crystal  space group  case  method  remark  result  experimental value
GeSiW  P3212  +0.75% [0001] uniaxial strain  PBEsol  -  lowest zone-center optical phonon frequency (negative if imaginary) 128.3 cm-1  -
TeZn  P63mc  -  PBE  -  lowest zone-center optical phonon frequency (negative if imaginary) 35.71 cm-1  -
Si5Sn  C2/m  +3% (100) biaxial strain, out-of-plane dimension fixed  LDA  doubtful  strain energy Es 23.40 meV/atom  -
LaSi4Zr3  Pm  -  r2SCAN  -  unit cell dimension a 5.512 Å; lattice parameter b 3.817 Å; cell parameter along the c axis 7.460 Å; calculated density 5.556 g/cm3; average nearest-neighbour interatomic distance 2.636 Å; conventional unit-cell parameter β 91.75 degrees  -
CoFeMn2  Pmm2  -  MEAM (force field)  -  volume 11.8 Å³ per atom  -
AlNbO4  P-4m2  -  HSE06@PBE  -  calculated electronic band gap 4.24 eV  -
Hg2La  P6/mmm  -  revPBE+D3(BJ)  -  volume 25.3 Å³ per atom  volume 25.83 Å³/atom (diffraction)
gamma-AlTi  P4/mmm  -1% [100] uniaxial strain  revTPSS  -  volume 15.8 Å³ per atom  -